Q: What does PBEsol+SOC give for trigonal AcCuTeO6 [P312, no. 149] (+1.2% shear, axes [11-20] and [0001])?
A: The largest spin moment on one atom is 0.887 μB and the largest orbital moment on one atom, in size is 0.080 μB.

Q: What does PET-OMAD-S (machine-learned potential) give for rhombohedral Hf2PdN [R3m, no. 160]?
A: The shear modulus (Hill average) is 68.20 GPa, the Young's modulus (Hill average) is 181.4 GPa, the elastic constant C11 is 268.4 GPa, the elastic constant C12 is 122.0 GPa, the elastic constant C13 is 129.9 GPa and the elastic constant C33 is 304.9 GPa.

Task: estimate the HSE result for tetragonal Nb3MoRu2 [P4/mmm, no. 123].
Answer: bulk modulus 251 GPa

Task: estimate the AM05 result for cubic ZrPdCuSn [F-43m, no. 216].
Answer: volume 16.9 Å³/atom

Q: What does r2SCAN+D3(BJ) give for spinel MgIn2Se4 (remark: doubtful: it includes the strain energy of another functional's geometry)?
A: The energy of formation is -0.92 eV/atom.

Q: What does r²SCAN give for NaAlS2 [P-4m2]?
A: The volume is 22.7 Å³/atom.

Task: estimate the SCAN result for Ti2WCu [P4/mmm].
Answer: density of states within about 0.2 eV of the Fermi level 0.923 states/eV per atom and mean Fermi velocity 3.554 10⁵ m/s

Q: What does r²SCAN give for orthorhombic Zr4CN3 [Cmmm, no. 65]?
A: The volume is 12.3 Å³/atom.

Q: What does r²SCAN give for rhombohedral InGa4P2As3 [R3m, no. 160]?
A: The lowest optical phonon at the zone centre (negative if imaginary) is 43.64 cm⁻¹.

Q: What does r²SCAN give for monoclinic Sn2GeSi [C2, no. 5] (-1.2% [100] uniaxial strain)?
A: The energy relative to the unstrained cell is 1.284 meV/atom and the uniaxial stress, positive in tension is -1.247 GPa.

Q: What does HSE give for rhombohedral In3AlP4 [R3m, no. 160]?
A: The calculated smallest direct gap is 1.833 eV.
Experiment gives In3AlP4 (alloy, P63mc) a band gap of 2.05 eV (nanostructure, 300 K, cathodoluminescence).

Task: estimate the HSE result for monoclinic Ag2In2SeS3 [C2, no. 5].
Answer: volume 25.6 Å³/atom

Task: estimate the r²SCAN result for trigonal MgTlO6I [P312, no. 149].
Answer: mean electron mass 0.23 m_e

Q: What does GGA-PBEsol give for monoclinic Ag2GaBSe2S2 [C2, no. 5]?
A: The highest zone-centre vibration of the computed cell is 625.3 cm⁻¹, the energy of mixing from Ag2GaBS4 and Ag2GaBSe4 in the I-4 structure is 2.123 meV/atom and the hole mass (harmonic mean over directions) is 0.680 m_e.

Q: What does r²SCAN give for rhombohedral TlAlPAs [R3m, no. 160] (using the InAlPAs cell parameters)?
A: The mean distance to the nearest neighbour is 2.458 Å and the mean distance from the Tl site to its 4 nearest neighbours is 2.563 Å.

Task: estimate the r²SCAN result for orthorhombic Mg2CdO3 [Cmcm, no. 63].
Answer: lowest optical phonon at the zone centre (negative if imaginary) 108.0 cm⁻¹, mean lattice thermal conductivity at 300 K 5.854 W/(m K) and mean lattice thermal conductivity at 300 K with a single isotope of each element 5.901 W/(m K)

Q: What does HSE give for CrB-type NbB (remark: without LO-TO splitting)?
A: The top optical phonon is 608 cm-1.

Q: What does HSE give for cubic Hf3Ga [Pm-3n, no. 223]?
A: The calculated band gap is 0.00 eV.

Q: What does PET-MAD-S 1.6 (machine-learned potential) give for cubic Be3ZnSe4 [P-43m, no. 215] (ε_biax = +0.5% in the (110) plane)?
A: The energy relative to the unstrained cell is 0.479 meV/atom and the mean in-plane stress, positive in tension is 0.814 GPa.

Q: What does rMGGAC give for orthorhombic BN [Fmm2, no. 42] (ε_biax = +1% in the (010) plane)?
A: The calculated smallest direct gap is 5.538 eV.
When BN (hexagonal (h-BN), P63/mmc) is measured, the smallest direct gap is 6.45 eV (film, doped, 300 K, photocurrent excitation spectroscopy).

Q: What does r²SCAN give for hexagonal BaZn2Al3 [P6/mmm, no. 191]?
A: The energy of formation is -0.23 eV/atom.

Task: estimate the r2SCAN+SOC result for tetragonal CoMn2Ni [P4/mmm, no. 123] (using the CoPt2Ni cell parameters).
Answer: density of states within about 0.2 eV of the Fermi level 0.506 states/eV per atom, largest spin moment on one atom 3.775 μB and largest orbital moment on one atom, in size 0.060 μB

Task: estimate the LDA (VWN) result for Ti4Si3C [Pm-3m] (remark: doubtful: it includes the strain energy of another functional's geometry).
Answer: energy of mixing from TiC and TiSi in the Fm-3m structure 300.9 meV/atom

Task: estimate the BEEF-vdW result for tetragonal Mo2GeSi3 [P4mm, no. 99].
Answer: density of states within about 0.2 eV of the Fermi level 0.102 states/eV per atom